First-principles data

With PBEsol, we obtain for tetragonal LaAgTe (P4/nmm) a stiffness matrix element C33 of 73.72 GPa, a stiffness matrix element C44 of 1.48 GPa and a Hill-averaged Poisson ratio of 0.420.

With PBEsol+D3, we obtain for tetragonal AuInI4 (I-4) a cell volume per atom of 36.2 Å³ per atom.

As measured, Ir (Fm-3m) has a product of resistivity and mean free path of 3.8 10⁻¹⁶ Ω m² (film, 295 K, by Fuchs' model, Fuchs-Sondheimer fit of resistivity against thickness). With PBEsol, we obtain for Ir (R-3m) a DOS within ~0.2 eV of E_F of 1.041 states/eV per atom, an average v_F of 5.491 10⁵ m/s, a directionally averaged bare plasma frequency of 8.441 eV, an intraband plasma frequency ω_p (E ∥ ab) of 8.867 eV, a Drude plasma frequency for light polarized along c of 7.518 eV and a ⟨ρλ⟩ (orientational average) of 4.596 10⁻¹⁶ Ω m².

With PBEsol, we obtain for MgNbCu4 (F-43m) a calculated energy gap of 0.00 eV.